First-principles data

MnFe2Pt3Ni6 (space group Pmm2) (+3.6% biaxial strain in the (100) plane) was studied in DFT (PBEsol), where its magnetization M equals 1.20 μB/atom.

Within DFT (PBE), Sr6Ru2ZnO12 (space group C2/m) (+0.75% biaxial strain in the (001) plane) is found to have a longest Zn–neighbour distance in the first coordination sphere of 2.100 Å and an out-of-plane strain normal to (001) of -0.606 %.

hexagonal Li3Sb (space group P63/mmc) was studied in optB88-vdW, where its theoretical direct band gap equals 1.934 eV. Measurements on Li3Sb (Fm-3m) find a smallest direct gap of 3.1 eV (film, optical).

FeBa3N3 (space group P6_3/m) ((0001)-plane biaxial strain: -4.5%, cell clamped out of plane) was studied in DFT (PBEsol), where its average nearest-neighbor distance ⟨dNN⟩ equals 2.149 Å, its minimum first-shell distance around Fe equals 1.705 Å and its longest Fe–neighbour distance in the first coordination sphere equals 1.705 Å.

Within DFT (PBE), MoW2O9 (space group Cmmm) (pressurized to 5 GPa) is found to have a longest W–neighbour distance in the first coordination sphere of 1.907 Å and a volume change of -2.774 %.

ordered Hf0.5Ti0.5O2 (space group Pnc2) (+2.4% isotropic strain within the (001) plane) was studied in RPBE, where its energy relative to the unstrained structure equals 13.20 meV per atom and its mean in-plane stress σ∥ (positive = tensile) equals 7.633 GPa.

A 2D slab of MoTaSeTe3 (+2% in-plane uniaxial strain perpendicular to the shortest lattice vector, other dimensions fixed) was studied in LDA+SOC, where its density of states N(E) averaged over approximately EF ± 0.2 eV equals 0.718 states/eV per atom.

NbInO4 (space group Cmc2_1) was studied in DFT (PBE), where its ΔEf equals -2.17 eV atom⁻¹.

rock-salt AgBr (space group Fm-3m) was studied in DFT-LDA, where its mean atomic volume equals 21.7 A^3/atom. In the lab, it shows a volume of 24.07 Å³/atom (diffraction).

Within DFT (PBE), Al2Ga3InN6 (space group Cm) ((001)-plane biaxial strain: +1.5%, cell clamped out of plane) is found to have a theoretical direct band gap of 1.516 eV.

Within r2SCAN meta-GGA, RuGe2 (space group Cmce) (-2% isotropic strain within the (001) plane) is found to have a longest Ge–neighbour distance in the first coordination sphere of 3.009 Å and an out-of-plane strain normal to (001) of 3.193 %.

Within PBE+D3(BJ), Ru3Ag (space group Pm-3m) is found to have a magnetization M of 0.43 μB/atom.

ordered Al0.5Ga0.5BN2 (space group Amm2) was studied in DFT (PBEsol), where its hole effective mass (harmonic mean over directions) equals 0.620 m₀.

Within r2SCAN meta-GGA, A15 IrMo3 is found to have a unit-cell edge length a of 4.974 Å, a volumetric mass density of 12.96 g/cc, an average nearest-neighbor distance ⟨dNN⟩ of 2.560 Å, a minimum first-shell distance around Ir of 2.781 Å and a longest Ir–neighbour distance in the first coordination sphere of 2.781 Å. Experiment gives it a = 4.974 Å (A15).

Within PET-MAD-S 1.6 (machine-learned potential), ordered NbTi3Si3.5Ge0.5 (space group Pmmm) is found to have a mean atomic volume of 15.0 A^3/atom.

Within GFN1-xTB (tight binding), Ga3AlO6 (space group Cm) is found to have a mean atomic volume of 11.1 A^3/atom.

Within DFT (PBE), AuZr2 (space group I4/mmm) is found to have a density of states N(E) averaged over approximately EF ± 0.2 eV of 0.528 states/eV per atom.

Within SevenNet-l3i5 (machine-learned potential), GaAlO3 (space group R3c) (-1% uniaxial strain along [0001]) is found to have a mean atomic volume of 9.3 A^3/atom.

LuYSi2O7 (space group C2) (ε_[001] = +2%, uniaxial) was studied in MACE-MPA-0+D3(BJ) (machine-learned potential), where its energy relative to the unstrained structure equals 2.074 meV per atom and its axial stress under uniaxial loading (tensile positive) equals 2.631 GPa.

Within SCAN, CoRuSi4 (space group R-3m) is found to have a density of states N(E) averaged over approximately EF ± 0.2 eV of 0.304 states/eV per atom.

Within MACE-MPA-0 (machine-learned potential), CSi3 (space group P3m1) (+1.2% isotropic strain within the (0001) plane) is found to have an energy relative to the unstrained structure of 0.927 meV per atom and a mean in-plane stress σ∥ (positive = tensile) of 0.882 GPa.

Sr2ZrTiO6 (space group I4/m) was studied in SevenNet-0 (machine-learned potential), where its E − E(Pmm2) equals -23.59 meV per atom.

AlGa2Sb3 (space group P3m1) was studied in DFT (PBE) (remark: doubtful: the gap is so narrow that the bands may be inverted), where its hole effective mass (harmonic mean over directions) equals 0.055 m₀.

Cr2OSI2 (space group Pmm2) (pressurized to 1 GPa) was studied in r2SCAN meta-GGA, where its max. atomic spin moment ms equals 3.099 μ_B.